First-principles data

Ra3Ga (space group P63/m) / r²SCAN / shear elastic modulus: 7 GPa / modulus of elasticity: 18 GPa
ferroelectric orthorhombic zirconia / r²SCAN / shear elastic modulus: 107 GPa / modulus of elasticity: 273 GPa [observed: ZrO2 (baddeleyite, P21/c): shear modulus = 97 GPa; ZrO2 (phase not stated): Young's modulus = 200 GPa (structural ceramic)]
CdCu$_2$SiTeSe$_3$ (space group Cm) / r²SCAN / shear elastic modulus: 25 GPa / modulus of elasticity: 67 GPa
chromium metaphosphate (space group Cc) / r2SCAN+U / shear elastic modulus: 54 GPa / modulus of elasticity: 128 GPa
zirconium tungsten nitride Zr$_3$WN$_6$ (space group Iba2) / r2SCAN+rVV10 / shear elastic modulus: 100 GPa / modulus of elasticity: 251 GPa
α-tin monosulfide (space group Pnma) / r2SCAN+rVV10 / shear elastic modulus: 22 GPa / modulus of elasticity: 54 GPa [observed: shear modulus = 14.5 GPa (ultrasonic pulse echo), Young's modulus = 39.6 GPa (ultrasonic pulse echo)]
La8PdAu4 (space group R-3m) / GGA-PBEsol / shear elastic modulus: 8 GPa / modulus of elasticity: 23 GPa
manganese indium chloride Mn$_3$In$_2$Cl$_8$ (space group C2/m) / r²SCAN / shear elastic modulus: 6 GPa / modulus of elasticity: 16 GPa
yttrium ruthenium germanide Y$_2$Ru$_3$Ge$_5$ (space group Ibam) / r²SCAN / shear elastic modulus: 76 GPa / modulus of elasticity: 196 GPa
C15 TaV2 (space group Fd-3m) / r2SCAN+rVV10 / shear elastic modulus: 32 GPa / modulus of elasticity: 93 GPa [observed: shear modulus = 47.8 GPa (10 K, resonant ultrasound spectroscopy); TaV2 (alloy, Im-3m): Young's modulus = 143.8 GPa (295 K, resonant ultrasound spectroscopy)]
β-GaS (space group P63/mmc) / r2SCAN+rVV10 / shear elastic modulus: 22 GPa / modulus of elasticity: 55 GPa
copper manganese oxide Cu$_2$Mn$_3$O$_8$ (space group C2/m) / r²SCAN / shear elastic modulus: 76 GPa / modulus of elasticity: 196 GPa
CaB$_2$C$_6$ (space group Cmmm) / r²SCAN / shear elastic modulus: 84 GPa / modulus of elasticity: 210 GPa
silver indium selenide AgIn$_2$Se$_4$ (space group I$\bar{4}$) / r2SCAN+rVV10 / shear elastic modulus: 8 GPa / modulus of elasticity: 22 GPa
HfTi2N (space group Cmmm) / r²SCAN / shear elastic modulus: 102 GPa / modulus of elasticity: 252 GPa
nickel zinc germanide Ni$_5$Zn$_2$Ge (space group I4/mmm) / r²SCAN / shear elastic modulus: 72 GPa / modulus of elasticity: 192 GPa
Mg-Fe compound MgFe$_2$ (space group Fd$\bar{3}$m) / r²SCAN / shear elastic modulus: 44 GPa / modulus of elasticity: 115 GPa
MoB2 (space group P63/mmc) / r2SCAN+rVV10 / shear elastic modulus: 236 GPa / modulus of elasticity: 560 GPa [observed: MoB2 (phase not stated): Young's modulus = 569 GPa]
CdAg$_2$SiTeS$_3$ (space group Cm) / r2SCAN+rVV10 / shear elastic modulus: 16 GPa / modulus of elasticity: 43 GPa
alpha-europium(II) metaborate / r²SCAN / shear elastic modulus: 38 GPa / modulus of elasticity: 98 GPa
Ac2Cu (space group C2/m) / r2SCAN+rVV10 / shear elastic modulus: 17 GPa / modulus of elasticity: 43 GPa
CaV$_2$O$_{10}$P$_2$ (space group Fdd2) / r2SCAN+U / shear elastic modulus: 74 GPa / modulus of elasticity: 185 GPa
MnP-type vanadium arsenide / GGA-PBEsol / shear elastic modulus: 97 GPa / modulus of elasticity: 242 GPa
Mn6CoOs (space group Cmmm) / r²SCAN / shear elastic modulus: 79 GPa / modulus of elasticity: 195 GPa
rubidium gadolinium sulfide RbGdS$_4$ (space group P4/nbm) / r2SCAN+rVV10 / shear elastic modulus: 27 GPa / modulus of elasticity: 68 GPa
Cu5O2(AsO4)2 (space group P-1) / r2SCAN+U / shear elastic modulus: 40 GPa / modulus of elasticity: 101 GPa
Ni2Se (space group Cmcm) / r²SCAN / shear elastic modulus: 25 GPa / modulus of elasticity: 60 GPa
chalcopyrite LiInTe2 (space group I-42d) / r²SCAN / shear elastic modulus: 12 GPa / modulus of elasticity: 31 GPa
Ag-Au-Zn compound Ag$_2$Au$_3$Zn$_3$ (space group P4mm) / GGA-PBEsol / shear elastic modulus: 23 GPa / modulus of elasticity: 66 GPa
β-ditantalum hydride (space group C222) / r²SCAN / shear elastic modulus: 73 GPa / modulus of elasticity: 196 GPa
CaZn5 (space group P6/mmm) / r²SCAN / shear elastic modulus: 48 GPa / modulus of elasticity: 118 GPa
zinc manganese fluoride ZnMnF$_6$ (space group R$\bar{3}$) / r²SCAN / shear elastic modulus: 34 GPa / modulus of elasticity: 78 GPa